Calculated properties

## cubic BiIrTi<sub>6</sub> (Pm-3), +0.5% biaxial strain in the (001) plane
r²SCAN-L results
calculated band gap: 0.00 eV

## orthorhombic PbGe<sub>3</sub>O<sub>8</sub> (Cmmm)
r²SCAN+rVV10 results
calculated band gap: 0.91 eV

## trigonal AlRaO<sub>6</sub>I (P312)
HSE06 results
calculated band gap: 4.55 eV

## monoclinic Ga<sub>2</sub>Se<sub>3</sub>S<sub>2</sub> (Cm)
HSE06+D3(BJ) results
calculated band gap: 1.58 eV

## tetragonal FeTa<sub>5</sub> (P4/mmm), -2.4% biaxial strain in the (100) plane
mBEEF results
calculated band gap: 0.00 eV

## orthorhombic Au<sub>6</sub>Mg<sub>3</sub>Ca<sub>2</sub>Li (Cmmm)
HSE06 results
calculated band gap: 0.00 eV

## tetragonal Hf<sub>2</sub>Ge (I4/mcm), +4.5% uniaxial strain along [100], other dimensions held
optB88-vdW results
calculated band gap: 0.00 eV
experimental value: unstrained Hf2Ge (I4/mcm): band gap 0 eV (metallic, no gap)

## monoclinic Mo<sub>3</sub>Zr<sub>3</sub>C<sub>4</sub> (C2)
HSE06 results
calculated band gap: 0.00 eV

## tetragonal CoRh<sub>2</sub>Hf (P4/mmm)
HSE06 results
calculated band gap: 0.00 eV

## hexagonal CuAuCa<sub>2</sub>P<sub>2</sub> (P-6m2)
HSE06 results
remark: doubtful
calculated band gap: 0.22 eV

## monoclinic MoSSe (Cm), +0.75% biaxial strain in the (100) plane
GW (G0W0 from r²SCAN) results
calculated band gap: 1.30 eV
experimental value: MoSSe (P3m1): optical gap 1.68 eV (film, 1 layer, photoluminescence)

## Ca2CdC3N6 (C2/m)
HSE06 results
calculated band gap: 4.09 eV

## rhombohedral GaIn<sub>3</sub>ScN<sub>5</sub> (R3m), -1.5% biaxial strain in the (0001) plane
mTASK results
calculated band gap: 1.25 eV

## triclinic W<sub>4</sub>Ta (P-1)
HSE06 results
calculated band gap: 0.00 eV

## monoclinic In<sub>2</sub>CdCu<sub>2</sub>Se<sub>5</sub> (Cm)
HSE06 results
calculated band gap: 0.63 eV

## tetragonal GeSi<sub>3</sub> (P-4m2), -0.75% biaxial strain in the (001) plane
sX-LDA results
calculated band gap: 0.55 eV

## hexagonal Ga<sub>2</sub>TeSe (P-6m2), +2.4% uniaxial strain along [11-20]
HSE06+D3 results
calculated band gap: 0.77 eV
experimental value: GaTe0.5Se0.5 (alloy, monoclinic, C2/m): band gap 1.8 eV (nanostructure, photoluminescence)

## monoclinic CaIn<sub>2</sub>O<sub>4</sub> (calcium indate) (P2<sub>1</sub>/m)
LDA results
calculated band gap: 1.96 eV
experimental value: CaIn2O4 (Pnma): band gap 3.2 eV (powder, approximate, RuO2-loaded photocatalyst)

## trigonal Cd<sub>2</sub>HgSSe<sub>2</sub> (P3m1), on the lattice of HgZn2SSe2
LDA results
remark: doubtful: the gap is so narrow that the bands may be crossed or inverted
calculated band gap: 0.04 eV

## tetragonal Al<sub>2</sub>SiTe (I-42d), +0.75% shear strain between [001] and [100]
PBE0 results
calculated band gap: 2.23 eV

## monoclinic B<sub>4</sub>N<sub>3</sub>P (Cm), -1% biaxial strain in the (001) plane
GW (G0W0 from r²SCAN) results
calculated band gap: 1.85 eV

## rhombohedral SnZn<sub>2</sub>Ba (R-3m)
HSE06 results
calculated band gap: 0.00 eV

## Zr3S3SeTe2 (Cm), +1.5% biaxial strain in the (001) plane
HSE06+D3(BJ) results
calculated band gap: 0.76 eV

## monoclinic Mn<sub>4</sub>BeSe<sub>2</sub>Te<sub>3</sub> (Cm)
HSE06 results
remark: not the ground state
calculated band gap: 1.52 eV

## MgGeP2 (P-4m2)
r2SCAN results
calculated band gap: 0.57 eV
experimental value: MgGeP2 (sphalerite, F-43m): band gap 2.0 eV

## SrAg5 (F-43m), at 2 GPa
PBEsol results
calculated band gap: 0.00 eV

## tetragonal NbHfCN (P4/mmm)
HSE06 results
calculated band gap: 0.00 eV

## orthorhombic AgYSe<sub>2</sub> (Pmm2)
MS0 results
calculated band gap: 0.39 eV

## tetragonal ZnBa<sub>4</sub>O<sub>5</sub> (I4)
HSE06 results
calculated band gap: 3.78 eV

## monoclinic Al<sub>3</sub>CuIrMo (P2/m)
PBEsol results
calculated band gap: 0.00 eV

## rhombohedral AlGa<sub>2</sub>InP<sub>4</sub> (R3m)
r²SCAN+D3(BJ)-ATM results
calculated band gap: 1.64 eV

## tetragonal VTaTi<sub>2</sub>Ge<sub>2</sub> (P-4m2), on the lattice of Ti2ZrVGe2
HSE06 results
calculated band gap: 0.00 eV